K3Cu3Ta2S8 (C2/c) by r2SCAN+rVV10 -> calculated lowest direct bandgap including spin-orbit interaction 2.46 eV
LiHfNiAl (#216) by DFT-r2SCAN -> calculated lowest direct bandgap including spin-orbit interaction 1.22 eV
Ra2HfSe2S2 (#139) by r2SCAN+rVV10 -> calculated lowest direct bandgap including spin-orbit interaction 0.91 eV
Ca2BiInO6 (#14) by DFT-r2SCAN -> calculated lowest direct bandgap including spin-orbit interaction 1.91 eV
magnesium telluride (MgTe) (#194) by r2SCAN+rVV10 -> calculated lowest direct bandgap including spin-orbit interaction 1.90 eV; vs measured: MgTe (F-43m): band gap 3.5 eV (quoted in the Experimental column of Table 1)
Tl2Ag2PdO6 (#12) by DFT-r2SCAN -> calculated lowest direct bandgap including spin-orbit interaction 0.61 eV
CuAlHfS4 (#74) by DFT-r2SCAN -> calculated lowest direct bandgap including spin-orbit interaction 0.37 eV
Rb3Tl2InCl6 (#12) by r2SCAN+rVV10 -> calculated lowest direct bandgap including spin-orbit interaction 3.14 eV
C17H14Cu2I2NP (#2) by r2SCAN+rVV10 -> calculated lowest direct bandgap including spin-orbit interaction 1.74 eV
Ra4NpN5 (I4) by DFT-r2SCAN -> calculated lowest direct bandgap including spin-orbit interaction 0.56 eV
KCuHfSeS2 (#63) by DFT-r2SCAN -> calculated lowest direct bandgap including spin-orbit interaction 0.75 eV
PtGeO4 (#12) by r2SCAN+rVV10 -> calculated lowest direct bandgap including spin-orbit interaction 2.33 eV
C10H14B2Cl4N2O4Pt (#2) by r2SCAN+rVV10 -> calculated lowest direct bandgap including spin-orbit interaction 2.01 eV
NaTl2RhCl6 (#225) by r2SCAN+rVV10 -> calculated lowest direct bandgap including spin-orbit interaction 1.65 eV
TlCdZrF7 (#63) by DFT-r2SCAN -> calculated lowest direct bandgap including spin-orbit interaction 5.40 eV
BaCaPb2Cl8 (#47) by r2SCAN+rVV10 -> calculated lowest direct bandgap including spin-orbit interaction 3.18 eV
TlPt2S3 (#166) by r2SCAN+rVV10 -> calculated lowest direct bandgap including spin-orbit interaction 0.95 eV
SrCd2UO6 (#146) by DFT-r2SCAN -> calculated lowest direct bandgap including spin-orbit interaction 2.04 eV
Rb2SnI2Cl2 (#139) by r2SCAN+rVV10 -> calculated lowest direct bandgap including spin-orbit interaction 1.38 eV
calcium orthostannate (Ca2SnO4) (#64) by DFT-r2SCAN -> calculated lowest direct bandgap including spin-orbit interaction 3.86 eV; vs measured: Ca2SnO4 (Pbam): band gap 5.05 eV
LiCdTeI (R3m) by r2SCAN+rVV10 -> calculated lowest direct bandgap including spin-orbit interaction 1.65 eV
Hg2InAlCl4 (Cm) by r2SCAN+rVV10 -> calculated lowest direct bandgap including spin-orbit interaction 0.91 eV
ReCO4N3H6 (#2) by r2SCAN+rVV10 -> calculated lowest direct bandgap including spin-orbit interaction 3.99 eV
Rb2AgI3 (#62) by r2SCAN+rVV10 -> calculated lowest direct bandgap including spin-orbit interaction 2.89 eV
Zr2RhIrAs2 (#6) by DFT-r2SCAN -> calculated lowest direct bandgap including spin-orbit interaction 1.01 eV
La2Te2S (Cmc21) by r2SCAN+rVV10 -> calculated lowest direct bandgap including spin-orbit interaction 1.44 eV
Na2TlBiSe4 (#10) by r2SCAN+rVV10 -> calculated lowest direct bandgap including spin-orbit interaction 0.50 eV
BaScTe2F (#123) by r2SCAN+rVV10 -> calculated lowest direct bandgap including spin-orbit interaction 0.44 eV
Tl3BiBr6 (#14) by r2SCAN+rVV10 -> calculated lowest direct bandgap including spin-orbit interaction 1.69 eV
TlPb2TaO6 (#12) by DFT-r2SCAN -> calculated lowest direct bandgap including spin-orbit interaction 1.90 eV
Sr4SbPBr2 (P2/m) by r2SCAN+rVV10 -> calculated lowest direct bandgap including spin-orbit interaction 1.16 eV
RbNa2SbO4 (#121) by DFT-r2SCAN -> calculated lowest direct bandgap including spin-orbit interaction 3.42 eV